DFT results

rev-vdW-DF2 run on Au3InSn2 [P4mm], constrained to the Co3InSn2 lattice finished: near-Fermi-level density of states (DOS, window half-width ≈ 0.2 eV) = 0.300 states/eV per atom
PBEsol+SOC run on Co2FeSi [Fm-3m] (remark: doubtful: the average over energy may be far from the value at the Fermi level itself, and can even change the other way) finished: near-Fermi-level density of states (DOS, window half-width ≈ 0.2 eV) = 1.185 states/eV per atom
PBEsol+SOC run on CaPd3B [Pm-3m] finished: near-Fermi-level density of states (DOS, window half-width ≈ 0.2 eV) = 0.721 states/eV per atom
TM run on Zr5In2Cd [I4/mmm] finished: near-Fermi-level density of states (DOS, window half-width ≈ 0.2 eV) = 0.849 states/eV per atom
PBEsol run on rock-salt CdTe [Fm-3m], +0.8% uniaxial strain along [001] finished: near-Fermi-level density of states (DOS, window half-width ≈ 0.2 eV) = 0.461 states/eV per atom, Fermi velocity averaged over the Fermi surface = 5.970 10⁵ m/s, strain energy per atom = 0.366 meV atom⁻¹, σ_uniaxial (tensile > 0) = 0.623 GPa
PBEsol+SOC run on RuPtAg2Al4 [P4mm] finished: near-Fermi-level density of states (DOS, window half-width ≈ 0.2 eV) = 0.218 states/eV per atom
r2SCAN run on TiFeNiZn [F-43m], on the lattice of TiFeNiAl (remark: doubtful) finished: near-Fermi-level density of states (DOS, window half-width ≈ 0.2 eV) = 0.878 states/eV per atom, Fermi velocity averaged over the Fermi surface = 2.886 10⁵ m/s, spin polarization near the Fermi level = -11.99 %, largest atomic spin magnetic moment = 1.692 μB
r2SCAN run on Sn4Se5 [I4/m], +3% shear strain between [100] and [001] finished: near-Fermi-level density of states (DOS, window half-width ≈ 0.2 eV) = 0.460 states/eV per atom, strain energy per atom = 0.983 meV atom⁻¹, shear stress = 0.387 GPa
LDA (VWN) run on C15 ScNi2, P = 5 GPa finished: near-Fermi-level density of states (DOS, window half-width ≈ 0.2 eV) = 0.693 states/eV per atom
r²SCAN-L run on Ni [Pm-3n] finished: near-Fermi-level density of states (DOS, window half-width ≈ 0.2 eV) = 2.033 states/eV per atom, spin polarization near the Fermi level = -83.69 %, largest atomic spin magnetic moment = 0.651 μB [experiment: Ni (Fm-3m): ordered moment 0.6 μB (for Ni, reduced to saturation at 0 K)]
r²SCAN+SOC run on Co4N [Pm-3m] finished: near-Fermi-level density of states (DOS, window half-width ≈ 0.2 eV) = 0.996 states/eV per atom, largest atomic spin magnetic moment = 2.084 μB, maximum on-site orbital magnetic moment (absolute value) = 0.078 μB [experiment: Co4N (Pm-3m): ordered moment 1.48 μB (film, for Co, 300 K, XMCD)]
WC run on InScPt2Ga2 [P-3m1], P = 7.5 GPa finished: near-Fermi-level density of states (DOS, window half-width ≈ 0.2 eV) = 0.431 states/eV per atom
r2SCAN run on V2InO6 [C2/m] finished: near-Fermi-level density of states (DOS, window half-width ≈ 0.2 eV) = 0.248 states/eV per atom, spin polarization near the Fermi level = 100 %, largest atomic spin magnetic moment = 0.544 μB
HSE06 run on In2AlAs2Sb [P-3m1] finished: near-Fermi-level density of states (DOS, window half-width ≈ 0.2 eV) = 0.357 states/eV per atom
HSE06 run on PuNi3 [Pm-3m] (remark: doubtful) finished: near-Fermi-level density of states (DOS, window half-width ≈ 0.2 eV) = 1.152 states/eV per atom, spin polarization near the Fermi level = 89.85 %, largest atomic spin magnetic moment = 4.480 μB
BLYP run on V5Ru4Pt [P4/mmm] finished: near-Fermi-level density of states (DOS, window half-width ≈ 0.2 eV) = 1.524 states/eV per atom, spin polarization near the Fermi level = 36.72 %, largest atomic spin magnetic moment = 0.958 μB
r2SCAN run on Nb3Ni2 [P63/mmc], on the lattice of Nb3Pt2 finished: near-Fermi-level density of states (DOS, window half-width ≈ 0.2 eV) = 1.237 states/eV per atom, Voigt–Reuss–Hill shear modulus = 27.61 GPa, aggregate Young's modulus Y (VRH) = 74.35 GPa, c11 = 107.3 GPa, c12 = 70.55 GPa, c13 = 63.42 GPa
PBEsol run on Pd3InSn2 [P-6m2], at 1 GPa finished: near-Fermi-level density of states (DOS, window half-width ≈ 0.2 eV) = 0.483 states/eV per atom
r2SCAN run on MnFeRhGe [F-43m] finished: near-Fermi-level density of states (DOS, window half-width ≈ 0.2 eV) = 0.654 states/eV per atom, Fermi velocity averaged over the Fermi surface = 2.101 10⁵ m/s, spin polarization near the Fermi level = 63.27 %, Voigt–Reuss–Hill shear modulus = 75.24 GPa, aggregate Young's modulus Y (VRH) = 190.7 GPa, c11 = 189.0 GPa
HISS run on MnAu2Ag6 [P-1], -2% [100] uniaxial strain finished: near-Fermi-level density of states (DOS, window half-width ≈ 0.2 eV) = 0.237 states/eV per atom, spin polarization near the Fermi level = -5.39 %, largest atomic spin magnetic moment = 4.614 μB
LAK run on PdIn [Pm-3m] finished: near-Fermi-level density of states (DOS, window half-width ≈ 0.2 eV) = 0.326 states/eV per atom, Fermi velocity averaged over the Fermi surface = 10.87 10⁵ m/s
r2SCAN run on ZnOsPd6 [P4/mmm] finished: near-Fermi-level density of states (DOS, window half-width ≈ 0.2 eV) = 0.896 states/eV per atom
LDA run on ScAgGa [P-62m] finished: near-Fermi-level density of states (DOS, window half-width ≈ 0.2 eV) = 0.470 states/eV per atom
HSEsol run on Gd2Ag2In [P4/mbm] finished: near-Fermi-level density of states (DOS, window half-width ≈ 0.2 eV) = 0.410 states/eV per atom, spin polarization near the Fermi level = 0.09 %, largest atomic spin magnetic moment = 7.238 μB
PBEsol run on Ta2Nb2VC5 [R3m], +0.75% biaxial strain in the (0001) plane finished: near-Fermi-level density of states (DOS, window half-width ≈ 0.2 eV) = 0.382 states/eV per atom, mean in-plane stress σ_∥ (positive = tensile) = 4.325 GPa
rVV10+U run on Sr2CoO3H [Immm] finished: near-Fermi-level density of states (DOS, window half-width ≈ 0.2 eV) = 0.103 states/eV per atom, spin polarization near the Fermi level = 100 %, largest atomic spin magnetic moment = 2.173 μB
TM run on Hf2Ir2Co2GaAl [P-4m2], ε_biax = -2.4% in the (001) plane finished: near-Fermi-level density of states (DOS, window half-width ≈ 0.2 eV) = 0.287 states/eV per atom, spin polarization near the Fermi level = 93.89 %, largest atomic spin magnetic moment = 1.052 μB
LDA run on MoCoIrGe [F-43m] finished: near-Fermi-level density of states (DOS, window half-width ≈ 0.2 eV) = 0.754 states/eV per atom, Fermi velocity averaged over the Fermi surface = 2.322 10⁵ m/s
WC run on PbP [R-3m] finished: near-Fermi-level density of states (DOS, window half-width ≈ 0.2 eV) = 0.262 states/eV per atom, Fermi velocity averaged over the Fermi surface = 6.831 10⁵ m/s
r2SCAN run on AuAsSe [P21/m], P = 3 GPa (remark: doubtful) finished: near-Fermi-level density of states (DOS, window half-width ≈ 0.2 eV) = 0.372 states/eV per atom
HSE06 run on Nb7Ru [Im-3m], +3% [001] uniaxial strain finished: near-Fermi-level density of states (DOS, window half-width ≈ 0.2 eV) = 0.898 states/eV per atom, strain energy per atom = 9.151 meV atom⁻¹, σ_uniaxial (tensile > 0) = 6.245 GPa
vdW-DF3-opt2 run on SrNi2Pb2 [I4/mmm] finished: near-Fermi-level density of states (DOS, window half-width ≈ 0.2 eV) = 0.652 states/eV per atom